We ran r²SCAN+U on Ni3Cr4NbO12 (space group No. 1) and found that its bulk modulus K is 206 GPa.
When Mo2O2BrCl5 (space group Pc) is calculated with r²SCAN+U+rVV10, the bulk modulus K is 17 GPa.
When FePO4 (space group No. 20) is calculated with r²SCAN+U, the bulk modulus K is 9 GPa. Experimentally, FePO4 (P3121) has a bulk modulus of 24.2 GPa (high-pressure neutron powder diffraction).
We ran DFT-PBEsol on LuMnC2 (space group No. 194) and found that its bulk modulus K is 182 GPa.
When Sc2Be6C4O (space group No. 166) is calculated with DFT-r2SCAN, the bulk modulus K is 195 GPa.
We ran r²SCAN+U on TaWO5 (space group No. 14) and found that its bulk modulus K is 136 GPa.
We ran DFT-r2SCAN on Nb2Mn3Si (space group No. 194) and found that its bulk modulus K is 180 GPa.
When Pd3Au5 (space group No. 187) is calculated with DFT-r2SCAN, the bulk modulus K is 166 GPa.
When AcRuO3 (space group Pm-3m) is calculated with DFT-r2SCAN, the bulk modulus K is 201 GPa.
When LaLuV2O6 (space group No. 4) is calculated with r²SCAN+U, the bulk modulus K is 185 GPa.
We ran DFT-r2SCAN on RhPtZn2 (space group No. 123) and found that its bulk modulus K is 198 GPa.
We ran DFT-r2SCAN on La2Er2Mg2InAl (space group No. 99) and found that its bulk modulus K is 50 GPa.
When FeTaO4 (space group No. 26) is calculated with DFT-r2SCAN, the bulk modulus K is 167 GPa.
We ran r²SCAN+rVV10 on B4CN4 (space group P3m1) and found that its bulk modulus K is 396 GPa.
We ran DFT-r2SCAN on LaF3 (space group No. 223) and found that its bulk modulus K is 139 GPa. As measured, LaF3 (P-3c1) has a bulk modulus of 100 GPa.
When MnCr2VTe6 (space group R-3) is calculated with DFT-r2SCAN, the bulk modulus K is 46 GPa.